| Crystal | Symmetry | Case | Method | Result | experiment |
|---|---|---|---|---|---|
| Ca3EuN2H2 | R-3m | - | DFT-r2SCAN | average volume per atom 16.4 Å³ per atom | - |
| Ti5Mo2C3N4 | R3m | - | DFT-r2SCAN | modulus of rigidity (G) 214 GPa; Young modulus 522 GPa | - |
| KNb(CN)4 | P422 | - | DFT-PBEsol | maximum magnetic moment on an individual atom 0.65 μ_B; net magnetization 0.00 T; ferromagnetic stabilization energy relative to the lowest competing magnetic order -47 meV per magnetic atom | - |
| LuSbO4 | C2/c | - | r2SCAN+rVV10 | calculated density 8.49 g/cc; E_coh 5.71 eV atom⁻¹ | - |
| BaTa2O6 | Cmcm | - | DFT-r2SCAN | heat of formation -3.26 eV atom⁻¹ | - |
| LiBF4 | I4_1/a | - | DFT-HSE06 | calculated energy band gap 10.53 eV | - |
| ZnBe4O5 | P2_1 | - | DFT-r2SCAN | net magnetization 0.00 μ_B/atom | - |
| V3(BO3)2 | Pnnm | - | DFT-r2SCAN | maximum magnetic moment on an individual atom 2.19 μ_B; net magnetization 0.00 T; ferromagnetic stabilization energy relative to the lowest competing magnetic order -108 meV per magnetic atom | - |
| periclase (MgO) | - | spin polarization neglected | DFT-r2SCAN | average volume per atom 9.3 Å³ per atom | MgO (Fm-3m): volume 9.34 Å³/atom (diffraction) |
| LiScTi2O6 | Pmc21 | - | DFT-HSE06 | calculated energy band gap 4.89 eV | - |
| Cr2SiO4 | Fddd | - | DFT-HSE06 | average volume per atom 11.2 Å³ per atom | volume 10.89 Å³/atom (diffraction) |
| Mg3Sn2P4Te | P1 | - | r2SCANh | calculated energy band gap 2.20 eV | - |
| AgHgSI | P2/m | - | DFT-HSE06 | calculated energy band gap 2.06 eV | - |
| Zr4CrSi3 | I4/mcm | - | DFT-PBE | net magnetization 0.00 μ_B/atom | - |
| Ca2PN3 | Cmce | - | DFT-r2SCAN | calculated density 3.38 g/cc; energy relative to competing phases -228 meV/atom; E_coh 4.98 eV atom⁻¹ | - |
| YbNiH | Cmcm | - | DFT-PBE | net magnetization 0.12 μ_B/atom | - |
| RbCuHfS3 | Cmcm | - | DFT-r2SCAN | decomposition energy for release of solid S 1.73 eV per S atom; weight loss as sulfur in the first decomposition step 5.0 % | - |
| Fe3V2O10 | P-1 | element: Fe | r2SCAN, calibrated | ⁵⁷Fe isomer shift 0.36 mm/s | - |
| TlSH | Cmcm | - | r2SCANh | average volume per atom 22.4 Å³ per atom | - |
| Ca5Mn2O7 | P-1 | element: Mn | PBEsol+U+V | average linear-response Hubbard U 5.84 eV; mean extended Hubbard parameter V for metal–ligand pairs (linear response) 0.67 eV; fraction of d character at the top of the valence band in PBEsol+U+V 21 % | - |
| AgBr | F-43m | - | HSEsol | calculated E_g (direct) 2.23 eV; calculated density 5.30 g/cc; energy relative to competing phases -93 meV/atom | AgBr (face centered cubic, Fm-3m): density 6.47 g/cm³; AgBr (phase not stated): smallest direct gap 4.44 eV (4.2 K, exciton peak plus binding energy, optical absorption) |
| RbIn5S8 | C2/m | - | r2SCAN+rVV10 | modulus of rigidity (G) 18 GPa; Young modulus 48 GPa | - |
| LiCrS2 | I4_1/amd | - | r2SCAN+rVV10 | calculated density 3.32 g/cc; energy relative to competing phases 128 meV/atom; E_coh 4.06 eV atom⁻¹ | LiCrS2 (ordered NiAs type, P-3m1): density 3.26 g/cm³ (X-ray density, X-ray diffraction) |
| TiTaOs2 | P4/mmm | - | DFT-PBE | average volume per atom 15.5 Å³ per atom | - |